We ran r2SCAN+rVV10 on Ag2TaSbO6 (space group Pmn21) and found that its magnetic moment is 0.00 μB/atom.

We ran r2SCAN on Er2Fe6Co6P7 (space group P-6) (remark: 4f moments left out) and found that its magnetic moment is 0.18 μB/atom.

When CaFeMoO4 (space group Pmc21) is calculated with r2SCAN+U, the magnetic moment is 0.00 μB/atom.

When Mo5As4 (space group I4/m) is calculated with r2SCAN, the magnetic moment is 0.00 μB/atom.

We ran r2SCAN on LaCr3 (space group Cmcm) and found that its magnetic moment is 0.00 μB/atom.

We ran r2SCAN+U on Ba2BiCoO5 (space group Pna21) and found that its magnetic moment is 0.00 μB/atom.

We ran r2SCAN+U on bismuth manganite (BiMnO3) (space group P21/m) and found that its magnetic moment is 0.00 μB/atom. Experimentally, BiMnO3 (monoclinic distorted perovskite, C2/c) has a saturation moment per atom of 0.784 μB (magnetization).

When Bi2CuO4 (space group I4/mmm) is calculated with HSE06, the magnetic moment is 0.00 μB/atom.